Calculated properties

Crystal; Space group; System; lab value; Method; Remark; Highest zone-center phonon frequency [cm⁻¹]
trigonal In₃GaTe₂Se₂; P3m1, #156; uniaxial [1-100] strain of -1.5%; -; PBE+D3(BJ); without LO-TO splitting; 247
brookite (titanium(IV) oxide); -; biaxially strained by +3% in the (100) plane, cell otherwise fixed; unstrained TiO2 (P42/mnm): highest zone-centre phonon 828 cm⁻¹ (300 K, polarised Raman); rigid-ion Morse (force field); without LO-TO splitting; 801
orthorhombic TiSi (titanium monosilicide); Cmmm, #65; -; -; PBE; without LO-TO splitting; 355
Mo₂SSe₃; -; sheet, ε_biax = +1.5% in plane; -; Stillinger-Weber (force field); without LO-TO splitting; 468
SnS; P63mc; on the lattice of PbS; -; LDA; without LO-TO splitting; 245
tetragonal LiBiGe₂O₆; P4/mmm, #123; -; -; PET-OMat-S (machine-learned potential); without LO-TO splitting; 809
monoclinic HfVZr₂S₈; C2/m, #12; -; -; MACE-MPA-0 (machine-learned potential); without LO-TO splitting; 317
cubic CaTiO3; Pm-3m; -; -; LDA; without LO-TO splitting; 621
B3N2P; Imm2; +3% shear strain between [001] and [100]; -; MACE-MPA-0 (machine-learned potential); without LO-TO splitting; 688
NbSiC2; P63mc; -; -; PBEsol; without LO-TO splitting; 709
KAgGeF6; F-43m; -; -; PBE+D3(BJ); without LO-TO splitting; 545
tetragonal Al₂GaAs₃; I-4m2, #119; biaxially strained by +3% in the (110) plane, cell otherwise fixed; -; LDA; without LO-TO splitting; 368